| Crystal | Space group | System | lab value | Theory | Remark | Result |
|---|---|---|---|---|---|---|
| In2Zn3O6 | R3m | - | In2Zn3O6 (lamellar, wurtzite-type ZnO slabs interspersed with InO3 lamella, R-3m): band gap 2.6 eV | DFT (r2SCAN) | - | theoretical smallest direct gap 1.081 eV |
| ordered KNa0.5Li0.5ZnO2 | Cm | - | - | DFT (r2SCAN) | - | theoretical smallest direct gap 2.245 eV |
| Na2GeN2 | I4/mmm | +1.5% biaxial strain in the (100) plane, other dimensions held | - | HSEsol | - | theoretical smallest direct gap 1.540 eV; energy relative to the unstrained cell 2.881 meV/atom; mean in-plane stress, positive in tension 1.864 GPa |
| Se2I | C2/m | - | - | TM | - | theoretical smallest direct gap 1.011 eV |
| Sn3GeSi10 | R3m | - | - | hybrid DFT (HSE06) | - | theoretical smallest direct gap 0.639 eV; hole mass (harmonic mean over directions) 0.184 m_e |
| ordered Mg0.4Cd0.2Hg0.2Zn0.2Se | Cm | - | - | HISS+SOC | - | theoretical smallest direct gap 2.226 eV |
| AuMgRbTe2 | Cmme | - | - | WC | - | theoretical smallest direct gap 2.056 eV |
| B7P3As2Sb2 | R3m | - | - | DFT-PBEsol | doubtful: the gap is so narrow that the bands may be crossed or inverted | theoretical smallest direct gap 1.340 eV |
| Pt2PbSrBa2O6 | Cm | - | - | hybrid DFT (HSE06) | - | theoretical smallest direct gap 2.174 eV |
| SnLiKS2 | C2/m | at 2 GPa | - | DD-RSH-CAM | - | theoretical smallest direct gap 3.122 eV |
| chalcopyrite AgAlS2 | I-42d | +2% uniaxial strain along [001] | unstrained AgAlS2 (I-42d): band gap 3.13 eV (single crystal, room-temperature gap) | hybrid DFT (HSE06) | - | theoretical smallest direct gap 3.158 eV |
| Sn3S2Se4 | P3m1 | - | - | OFR2 | - | theoretical smallest direct gap 1.132 eV |
| GaAl4BAs6 | Cm | - | - | DFT (LDA) | - | theoretical smallest direct gap 0.606 eV |
| LaNa2CsCl6 | R3 | - | - | hybrid DFT (HSE06) | - | theoretical smallest direct gap 6.567 eV |
| PbAg2S3 | Cmc2_1 | - | - | TPSSh | doubtful | theoretical smallest direct gap 0.184 eV |
| B2Al4AsSb5 | P3m1 | - | - | mBEEF | doubtful: the gap is so narrow that the bands may be crossed or inverted | theoretical smallest direct gap 0.097 eV |